DFT results

[HSE06] triclinic HFeO2 (space group P-1), under 6 GPa: net magnetic moment = 0.0 μB/atom
[PBE] cubic BaFeO3, AFM, alternating (111) planes: net magnetic moment = 0.0 μB/atom; vs observed: BaFeO3 (cubic perovskite, Pm-3m): saturation moment per atom = 0.7 μB (powder, in a saturating field, magnetisation)
[PBE] Fe4Co3Pt (space group P4/mmm), on the lattice of Fe4Co3Ni: net magnetic moment = 2.0 μB/atom
[PBE+U] rutile-type MnF2 (remark: not the ground state): net magnetic moment = 1.7 μB/atom